Computed values

Task: estimate the r2SCAN meta-GGA result for hexagonal V₂Mn₃Ge₃ in P6₃/mcm, #193.
Answer: maximum local magnetic moment 3.61 μ_B, μ_0M_s 0.99 T, abs(P(E_F)) 4 % and energetic preference for ferromagnetism over the lowest-lying alternative ordering 12 meV per magnetic atom

Q: What does r2SCAN+U give for monoclinic AlTiB₂O₆ in C2/c, #15 (remark: the magnetic order is undecided)?
A: The maximum local magnetic moment is 0.74 μ_B, the μ_0M_s is 0.15 T and the energetic preference for ferromagnetism over the lowest-lying alternative ordering is 0.0 meV per magnetic atom.

Task: estimate the r2SCAN meta-GGA result for tetragonal HfMnCo₄Al₂ in P4/mmm, #123.
Answer: maximum local magnetic moment 3.13 μ_B, μ_0M_s 0.59 T, abs(P(E_F)) 84 % and energetic preference for ferromagnetism over the lowest-lying alternative ordering 14 meV per magnetic atom

Q: What does r2SCAN+U give for Zn10Ni3O16 in Cmce?
A: The maximum local magnetic moment is 0.77 μ_B, the μ_0M_s is 0.01 T, the abs(P(E_F)) is 60 % and the energetic preference for ferromagnetism over the lowest-lying alternative ordering is 9 meV per magnetic atom.

Q: What does r2SCAN meta-GGA give for rhombohedral K₂Sb₄S₇ in R3̄m, #166 (remark: the magnetic order is undecided)?
A: The maximum local magnetic moment is 0.13 μ_B, the μ_0M_s is 0.02 T, the abs(P(E_F)) is 19 % and the energetic preference for ferromagnetism over the lowest-lying alternative ordering is 2 meV per magnetic atom.

Task: estimate the r2SCAN+U result for hexagonal ordered Rb₀.₅Na₀.₅MoO₂ in P6₃/mmc, #194.
Answer: maximum local magnetic moment 1.78 μ_B, μ_0M_s 0.00 T and energetic preference for ferromagnetism over the lowest-lying alternative ordering -64 meV per magnetic atom

Q: What does r2SCAN+U give for Na6Cu3Ti2SnO12 in C2/m (remark: the magnetic order is undecided)?
A: The maximum local magnetic moment is 0.69 μ_B, the μ_0M_s is 0.13 T and the energetic preference for ferromagnetism over the lowest-lying alternative ordering is 0.0 meV per magnetic atom.

Q: What does HSE06 hybrid DFT give for rhombohedral La₂CuFeO₆ in R3̄, #148?
A: The maximum local magnetic moment is 3.86 μ_B and the μ_0M_s is 0.30 T.

Q: What does r2SCAN+U give for orthorhombic chromium orthovanadate (CrVO₄) in Pmn2₁, #31?
A: The maximum local magnetic moment is 2.35 μ_B, the μ_0M_s is 0.59 T and the energetic preference for ferromagnetism over the lowest-lying alternative ordering is 6 meV per magnetic atom.
In experiments on CrVO4 (Cmcm), the ordered moment is 2.1 μB (for Cr, 4.2 K).

Task: estimate the r2SCAN meta-GGA result for cubic Fe₄Ni₆Pt₃ in I4̄3m, #217.
Answer: maximum local magnetic moment 3.17 μ_B, μ_0M_s 1.28 T, abs(P(E_F)) 71 % and energetic preference for ferromagnetism over the lowest-lying alternative ordering 49 meV per magnetic atom

Task: estimate the r2SCAN+U result for orthorhombic PdMoO₄ in Cmmm, #65.
Answer: maximum local magnetic moment 0.73 μ_B, μ_0M_s 0.00 T, abs(P(E_F)) 0.00 % and energetic preference for ferromagnetism over the lowest-lying alternative ordering -14 meV per magnetic atom

Q: What does r2SCAN meta-GGA give for CoMoN2 in P63/mmc?
A: The maximum local magnetic moment is 2.26 μ_B, the μ_0M_s is 0.00 T and the energetic preference for ferromagnetism over the lowest-lying alternative ordering is -79 meV per magnetic atom.

Q: What does r2SCAN meta-GGA give for monoclinic AgIr₃O₈ in P2, #3?
A: The maximum local magnetic moment is 0.40 μ_B, the μ_0M_s is 0.00 T, the abs(P(E_F)) is 0.00 % and the energetic preference for ferromagnetism over the lowest-lying alternative ordering is -8 meV per magnetic atom.

Q: What does r2SCAN meta-GGA give for orthorhombic CoNi₂ in Cmcm, #63?
A: The maximum local magnetic moment is 2.03 μ_B, the μ_0M_s is 1.21 T, the abs(P(E_F)) is 68 % and the energetic preference for ferromagnetism over the lowest-lying alternative ordering is 38 meV per magnetic atom.

Task: estimate the r2SCAN+U+rVV10 result for rhombohedral Li₂VF₆ in R3̄, #148 (remark: the magnetic order is undecided).
Answer: maximum local magnetic moment 0.79 μ_B, μ_0M_s 0.12 T and energetic preference for ferromagnetism over the lowest-lying alternative ordering 0.0 meV per magnetic atom

Q: What does r2SCAN meta-GGA give for cubic Co₂FeGa in Fm3̄m, #225?
A: The maximum local magnetic moment is 2.95 μ_B, the μ_0M_s is 1.32 T, the abs(P(E_F)) is 6 % and the energetic preference for ferromagnetism over the lowest-lying alternative ordering is 149 meV per magnetic atom.
In experiments on Co2FeGa (Fm-3m), the saturation moment per atom is 1.292 μB.